Simulation summary

Calculations on monoclinic Mo₃W [P2/m] (+4.5% [100] uniaxial strain) with PBE yield a computed Eg of 0.0 eV.
Calculations on tetragonal MgO₂Zn [P4/mmm] (+2% [100] uniaxial strain) with GW (G₀W₀@PBE) yield a computed direct band gap of 4.768 eV. As measured, MgO2Zn (alloy, P63mc) has a band gap of 4.5 eV (film).
Calculations on hexagonal MoN₂Ti [P6₃/mmc] (at 12 GPa) with PBEsol (remark: without LO-TO splitting) yield a highest optical phonon frequency at Γ of 662 cm-1.
Calculations on triclinic Cs₄FeGe₂O₇ [P1̄] with PBE+U yield a formation energy per atom of -2.0 eV per atom.
With PBE, we obtain for monoclinic O₂SnZn [Pm] an electron effective mass of 0.44 m_e.
Calculations on tetragonal GeSb₂Se₄ [I4̄m2] with r2SCAN yield a cell volume per atom of 26 Å³/atom.
Calculations on tetragonal CoHfNiSi₂ [I4̄m2] ((001)-plane biaxial strain: -2.4%) with r2SCAN yield a D(E) averaged from about 0.2 eV below to about 0.2 eV above EF of 0.639 states/eV per atom and an average in-plane normal stress (+ tensile, − compressive) of -7.667 GPa.
With vdW-DF-cx, we obtain for vacancy-ordered double perovskite Cs2SnCl6 [Fm-3m] (+2.4% biaxial strain in the (001) plane, other dimensions held) an electron effective mass of 0.60 m_e.
Calculations on a two-dimensional structure of Se₄SnV (uniaxial strain of +1% in the sheet plane, transverse to the shortest primitive vector) with HSE06 (remark: doubtful) yield a largest on-site spin moment of 1.395 μB.
With PET-MAD-S 1.6 (machine-learned potential), we obtain for GeTi2C2Sn [P3m1] a formation energy per atom of 0.1 eV per atom.
Calculations on trigonal GaN₃Sc₂ [P3̄m1] with PBE yield a unit cell dimension a of 3.161 Å, a c-axis length of 7.588 Å, a mass density of 5.100 g/cc and a mean nearest-neighbor separation of 2.210 Å.
With PBE, we obtain for orthorhombic F₁₀Ge₃Hf [Pmmm] an electron effective mass of 0.54 m_e.
Calculations on orthorhombic CuNiV [Imm2] with PET-OMat-S (machine-learned potential) yield a cell volume per atom of 12 Å³/atom.
With optB88-vdW, we obtain for cubic O₃PbTi [Pm3̄m] (remark: doubtful) an electron effective mass of 0.68 m_e.
Calculations on tetragonal C₂TaTi [P4/mmm] with r2SCAN yield a cell volume per atom of 11 Å³/atom.
Calculations on a two-dimensional structure of HfSTe (both in-plane lattice constants changed by +0.75%) with PBEsol yield an IP of 5.4 eV.